Simulation summary

Calculations on Ni₆Pd₂Pt (C2/m, #12) (in the PtPd₂Cu₆ lattice) with hybrid DFT (HSE06) yield a calculated band gap of 0.00 eV.

With DFT (r2SCAN), we obtain for As₂Ga₅Sb₃ (I4̄m2, #119) a calculated band gap of 0.37 eV.

Calculations on C8H14O6Se2 (P-1) with B3LYP+SOC yield a calculated band gap of 6.29 eV.

Calculations on yavapaiite-type GeO₈P₂Sr (C2/m, #12) ((001) in-plane biaxial strain of -2.4%) with DFT (r2SCAN) yield a median energy of the optical transitions of 13.30 eV, an energy relative to the unstrained cell of 12.27 meV/atom and a mean in-plane stress, positive in tension of -6.432 GPa.

Calculations on powellite (calcium molybdenum oxide) ((001)-plane biaxial strain: +2%, cell clamped out of plane) with SCAN yield a calculated smallest direct gap of 3.758 eV. Experimentally, unstrained CaMoO4 (I41/a) has a band gap of 4.76 eV (single crystal, optical absorption edge).

Calculations on Ag₂As₂BaMgO₈ (P3̄, #147) with hybrid DFT (HSE06) yield a density of 5.663 g/cm³, a mean distance to the nearest neighbour of 1.901 Å, a lattice constant a of 5.483 Å, a lattice constant c of 7.380 Å and a mean distance from the As site to its 4 nearest neighbours of 1.696 Å.

Calculations on MoS₆Se₂Ti₃ (C2/m, #12) with DFT-PBEsol yield a formation energy of -1.09 eV/atom.

With DFT (r2SCAN), we obtain for marcasite-type ruthenium dinitride a lattice constant a of 4.070 Å, a lattice constant b of 4.892 Å, a lattice constant c of 2.712 Å, a density of 7.941 g/cm³ and a mean distance to the nearest neighbour of 1.578 Å. Measurements on RuN2 (Pnnm) find a = 4.073, b = 4.888, c = 2.707 Å (on the paper's own axes).

Calculations on Lu6Ga2N (Fm-3m) with hybrid DFT (HSE06) yield a density of states within about 0.2 eV of the Fermi level of 0.722 states/eV per atom, a shear modulus (Hill average) of 43.95 GPa, a Young's modulus (Hill average) of 108.9 GPa, an elastic constant C11 of 118.8 GPa, an elastic constant C12 of 45.14 GPa and an elastic constant C44 of 49.46 GPa.

Calculations on CuF₈Mn₂Sr (Cmmm, #65) with MACE-MPA-0 (machine-learned potential) (remark: without LO-TO splitting) yield a highest zone-center phonon of 399 cm-1.

Calculations on Ag₅Si (Amm2, #38) with vdW-DF yield a calculated band gap of 0.00 eV.

With DFT (r2SCAN), we obtain for Nb₃Pd₂Ti₃ (R32, #155) a reflectance at 589 nm of 69.36 %, a refractive index at 589 nm of 2.877, an extinction coefficient at 589 nm of 4.746, a refractive index at 193 nm of 1.118 and an extinction coefficient at 193 nm of 2.527.

With hybrid DFT (HSE06), we obtain for AlGaK₂Se₄ (C2, #5) (C2 configuration, 33% heteroatomic pairs) an energy relative to the C2 order with 100% unlike pairs of -0.948 meV/atom.

Calculations on CF₃GeI₃ (C2/m, #12) with r2SCAN+D3(BJ) yield a formation energy of -1.13 eV/atom.

With evGW0@r2SCAN, we obtain for Ga2Al2As3Sb (R3m) a calculated smallest direct gap of 1.230 eV.

With SevenNet-l3i5 (machine-learned potential), we obtain for yttrium nickel borocarbide (YNi₂B₂C) (I4/mmm, #139) ([001]–[100] shear strain: +4.5%) an energy relative to the unstrained cell of 3.116 meV/atom and a shear stress of 2.061 GPa.